DFT results

Task: estimate the SOGGA11 result for substitutional tungsten on the niobium site (W(Nb)) (site 1 of 4) in Ta₂Nb₇ [C2/m] (substituted fraction x = 1/28).
Answer: density of states within about 0.4 eV of the Fermi level 1.376 states/eV per atom

In the lab, Sr4Fe4O11 (Cmmm) shows an ordered moment of 3.55 μB (for Fe, the largest, as the other Fe site stays paramagnetic).
Q: What does DFT-HSE06 give for Sr4Fe4O11 [Cmmm] (remark: not the ground state)?
A: The density of states within about 0.4 eV of the Fermi level is 0.002 states/eV per atom and the largest spin moment on one atom is 4.093 μB.

Q: What does DFT-r2SCAN give for Zn substituting for Cu (site 2 of 4) in Ag3Cu4 [I4mm] (5% Zn)?
A: The density of states within about 0.4 eV of the Fermi level is 0.272 states/eV per atom.

Task: estimate the DFT-r2SCAN result for Au₆Ag₁₅Zn₁₀Ni₂ [Cm] (small pair separation).
Answer: density of states within about 0.4 eV of the Fermi level 0.333 states/eV per atom

Q: What does DFT-PBEsol give for neutral platinum on the arsenic site (Pt(As)) in Pt₅GaAs [P4/mmm] (simulation box of 28 atoms)?
A: The density of states within about 0.4 eV of the Fermi level is 0.505 states/eV per atom.

Q: What does OFR2 give for Co4CuSe8 [F-43m]?
A: The density of states within about 0.4 eV of the Fermi level is 0.569 states/eV per atom.

Q: What does GAM give for Ta₃S₄ [P6₃/m]?
A: The density of states within about 0.4 eV of the Fermi level is 0.356 states/eV per atom.

Task: estimate the SOGGA result for a neutral missing cobalt atom (V(Co)) in CoPt₆Ni₅ [P4/mmm] (simulation box of 48 atoms).
Answer: density of states within about 0.4 eV of the Fermi level 1.423 states/eV per atom, spin polarisation near the Fermi level -37.97 % and largest spin moment on one atom 1.998 μB